crystal  space group  method  remark  result  expt.
NbAu2  P6/mmm  vdW-DF2  -  lattice constant a 4.847 Å; lattice constant c 2.847 Å  a = 4.63, c = 2.73 Å (diffraction)
BaTe4O9  C2/c  DFT-r2SCAN  -  lattice constant a 19.693 Å; lattice constant b 4.550 Å; lattice constant c 23.294 Å; cell angle β 113.13 degrees  -
Fe2As  P4/nmm  r2SCAN0  -  lattice constant a 3.685 Å; lattice constant c 6.522 Å  a = 3.627, c = 5.973 Å (Cu2Sb type)
cubic perovskite CsCaCl3  Pm-3m  r2SCAN-L  -  lattice constant a 5.378 Å  a = 5.399 Å (cubic perovskite, 260 K, neutron powder diffraction)
Zr2InC MAX phase  P63/mmc  r2SCAN+D3  -  lattice constant a 3.349 Å; lattice constant c 14.954 Å  a = 3.34, c = 14.91 Å (MAX phase)
B4C  Cm  DFT-PBE  -  lattice constant a 8.776 Å; lattice constant b 5.605 Å  -
corundum-type Mg4Ta2O9  -  optB86b-vdW  -  lattice constant a 5.178 Å; lattice constant c 14.073 Å  a = 5.161, c = 14.043 Å
C14 ZrAl2  -  DFT-HSE06  -  lattice constant a 5.277 Å; lattice constant c 8.719 Å  a = 5.282, c = 8.748 Å (Zn2Mg type)
bixbyite In2O3  Ia-3  DFT-PBE  -  lattice constant a 10.286 Å  a = 10.117 Å (cubic bixbyite, single crystal, flux-grown)
GdAgGe  P-62m  BEEF-vdW  -  lattice constant a 7.306 Å; lattice constant c 4.282 Å  a = 7.154, c = 4.237 Å (single crystal, single-crystal X-ray diffraction)
orthorhombic I  -  HSEsol  -  lattice constant a 7.501 Å; lattice constant b 4.505 Å; lattice constant c 9.718 Å  a = 4.78, c = 9.77 Å (on the paper's own axes)
CsSmCdSe3  Cmcm  DFT-r2SCAN  -  lattice constant a 4.340 Å; lattice constant b 16.106 Å; lattice constant c 11.320 Å  a = 4.3, b = 15.779, c = 11.201 Å (153 K, diffraction, on the paper's own axes)
sillenite-type Bi12GeO20  -  r2SCAN+D3  -  lattice constant a 10.126 Å  a = 10.146 Å (single crystal)
Zr5Sn3  P6_3/mcm  revPBE+D3  -  lattice constant a 8.411 Å; lattice constant c 5.691 Å  a = 8.461 Å (Mn5Si3 type)
Zr5Pb3  P6_3/mcm  DFT-HSE06  -  lattice constant a 8.570 Å; lattice constant c 5.849 Å  a = 8.529, c = 5.864 Å (D8_8)
Y-124 (Ba2YCu4O8)  -  revTPSS  -  lattice constant a 3.873 Å; lattice constant b 26.751 Å; lattice constant c 3.839 Å  a = 3.869 Å (powder XRD, on the paper's own axes)
Ba2Cu3O4Cl2  I4/mmm  BLYP  -  lattice constant a 5.605 Å; lattice constant c 14.899 Å  a = 5.514, c = 13.824 Å (polycrystal, 298 K, XRD Rietveld refinement)
CeIn3  Pm-3m  DFT-r2SCAN  -  lattice constant a 4.697 Å  a = 4.68 Å (AuCu3 type)
CdTe  -  r2SCAN0  -  lattice constant a 6.538 Å  a = 6.48 Å (β, cubic)
LaPd2As2  I4/mmm  MS2  -  lattice constant a 4.289 Å; lattice constant c 10.343 Å  -
CsCuZrS3  Cmcm  r2SCAN+D4  -  lattice constant a 3.773 Å; lattice constant b 15.409 Å; lattice constant c 9.830 Å  a = 3.781 Å (single crystal, 293 K, single-crystal X-ray diffraction, on the paper's own axes)
CaB6  Pm-3m  vdW-DF2  -  lattice constant a 4.158 Å  a = 4.144 Å (CaB6 type)
calcite-type GaBO3  -  DFT-PBEsol  -  lattice constant a 4.588 Å; lattice constant c 14.196 Å  a = 4.571, c = 14.192 Å (single crystal, 293 K, single-crystal X-ray diffraction)
Cs2SnP2Se6  P2_1/c  DFT-PBEsol  -  lattice constant a 10.066 Å; lattice constant b 12.913 Å; lattice constant c 10.988 Å; cell angle β 94.18 degrees  -
(NH4)6Sb4(SO4)3F12  P3  BLYP  it relaxed far from the starting structure  lattice constant a 18.028 Å; lattice constant c 7.760 Å  a = 16.993, c = 7.514 Å (trigonal, single crystal, 153 K, X-ray diffraction)
CaB4O7  P2_1/c  PBE0  -  lattice constant a 7.866 Å; lattice constant b 9.866 Å; lattice constant c 14.430 Å; cell angle β 120.93 degrees  -
bcc Cs  -  DFT (LDA)  -  lattice constant a 5.763 Å  a = 6.08 Å (bcc)
Ta4AlC3  P63/mmc  vdW-DF2  -  lattice constant a 3.152 Å; lattice constant c 25.079 Å  a = 3.08, c = 23.7 Å (MAX phase)
Th2Se5  Pbcn  r2SCAN-L  -  lattice constant a 8.037 Å; lattice constant b 10.726 Å; lattice constant c 8.044 Å  a = 7.922, b = 10.716, c = 7.938 Å (diffraction, on the paper's own axes)
Sr4V2O4(Se2O5)(SeO3)4  Fdd2  PBE+U  -  lattice constant a 12.259 Å; lattice constant b 26.124 Å; lattice constant c 13.281 Å  a = 12.158, b = 25.161, c = 12.859 Å (296 K, diffraction, on the paper's own axes)
NbBr5  P-1  DFT-PBEsol  -  lattice constant a 6.612 Å; lattice constant b 7.141 Å; lattice constant c 9.636 Å; cell angle α 108.99 degrees; cell angle β 90.81 degrees; cell angle γ 116.21 degrees  -
double perovskite Ca2AlTaO6  -  r2SCAN+D4  -  lattice constant a 5.350 Å; lattice constant b 5.413 Å; lattice constant c 9.280 Å; cell angle β 125.07 degrees  -